Simulation summary

When monoclinic Ta₂VMnCo₂ (space group No. 12) is calculated with DFT-r2SCAN (remark: doubtful), the magnetic moment per atom is 0.53 μB per atom.
When tetragonal La₂Rh₄FeNiB₂ (space group No. 139) is calculated with SevenNet-l3i5 (machine-learned potential), the frequency of the lowest Γ-point optical mode (negative values denote imaginary frequencies) is -66.00 cm⁻¹.
Experimentally, AuIn (phase not stated) has a band gap of 0 eV (a metal, no gap). We ran HSEsol+SOC on AuIn (space group P63/mmc) and found that its calculated band gap is 0.00 eV.
When SrPbTeO6 (space group P312) (+1.5% shear strain between [0001] and [11-20]) is calculated with DFT-r2SCAN, the ⟨dNN⟩ is 2.032 Å, the shortest center-to-vertex distance in the Sr coordination polyhedron is 2.538 Å and the d_max from Sr to its first coordination shell is 2.581 Å.
We ran DFT-PBEsol on monoclinic Ga₂SSe₂ (space group No. 9) and found that its directionally averaged hole effective mass (harmonic mean) is 0.455 m_0, its shear modulus (VRH average) is 22.42 GPa, its E_VRH is 54.63 GPa, its ν (Hill average) is 0.218 and its longitudinal sound speed in the polycrystalline material is 3.662 km s⁻¹.
In experiments on NiFe (alloy, Fm-3m), the ordered moment is 2.6 μB (for Fe, neutron diffuse scattering). When L10 NiFe is calculated with DFT (LDA), the electronic density of states near the Fermi level (within about 0.2 eV) is 0.824 states/eV per atom, the average Fermi velocity is 3.567 10⁵ m/s, the spin polarization near the Fermi level is 1.34 % and the highest spin moment of any atom is 2.258 Bohr magnetons.
When monoclinic AuPS₂ (space group No. 6) is calculated with rVV10, the cell volume per atom is 22.8 Å^3/atom.
We ran DFT-r2SCAN on cubic LaYPtPd (space group No. 216) and found that its cell volume per atom is 23.0 Å^3/atom.
When orthorhombic NaScH₄ (space group No. 63) is calculated with DFT-r2SCAN, the directionally averaged hole effective mass (harmonic mean) is 1.421 m_0.
We ran rev-vdW-DF2 on rhombohedral HfTeH₂ (space group No. 160) and found that its cell volume per atom is 13.7 Å^3/atom.
We ran rVV10 on trigonal HfVS₂Te₂ (space group No. 164) and found that its cell volume per atom is 23.6 Å^3/atom.
In the lab, BN (hexagonal (h-BN), P63/mmc) shows a smallest direct gap of 6.45 eV (film, doped, 300 K, photocurrent excitation spectroscopy). When cubic boron nitride (+2% uniaxial strain along [001], other dimensions held) is calculated with non-SCC DFTB (tight binding), the calculated lowest direct bandgap is 8.644 eV.
We ran vdW-DF2 on monoclinic InGa₂BAsP₃ (space group No. 8) and found that its directionally averaged hole effective mass (harmonic mean) is 0.177 m_0.
We ran DFT-PBEsol on orthorhombic ordered CsCuS₀.₅Se₀.₅ (space group No. 38) and found that its CBM effective mass is 0.35 m_0.
When monoclinic TiMo₂Zr₆N₃ (space group No. 12) is calculated with r2SCAN+D3(BJ)-ATM, the cell volume per atom is 16.6 Å^3/atom.
We ran r2SCAN+D3(BJ) on rhombohedral Li₂NaInCl₆ (space group No. 146) (-1.6% biaxial strain in the (10-10) plane) and found that its strain energy is 1.850 meV/atom and its mean in-plane stress σ∥ (positive = tensile) is -0.879 GPa.
When orthorhombic Pt₄AgTiCu₄ (space group No. 47) is calculated with DFT-r2SCAN, the average distance from Ti to its 12 nearest neighbors is 2.733 Å.
When triclinic Lu₅InWO₁₂ (space group No. 1) is calculated with DFT-PBEsol (remark: doubtful), the CBM effective mass is 2.01 m_0.
When In3SbSe2 (space group I4/mmm) is calculated with DFT-HSE06, the E_f is -0.36 eV/atom.
We ran DFT-PBEsol on Ti3Zr3Au2 (space group R32) and found that its E_f is -0.38 eV/atom.
When trigonal LiScS₂ (space group No. 164) is calculated with PET-OMAD-S (machine-learned potential), the E_f is -1.82 eV/atom.
We ran DFT-r2SCAN on rhombohedral HgGa₄As₄S (space group No. 160) and found that its lattice constant a is 4.024 Å, its cell length c is 49.82 Å, its mass per unit volume is 5.784 g/cc and its ⟨dNN⟩ is 2.431 Å.
When monoclinic Si₂Se₃O (space group No. 5) is calculated with rSCAN (remark: doubtful: it includes the strain energy of another functional's geometry), the E_f is -1.03 eV/atom.
We ran MACE-MPA-0 (machine-learned potential) on rhombohedral Zr₂VCr (space group No. 166) and found that its cell volume per atom is 18.0 Å^3/atom.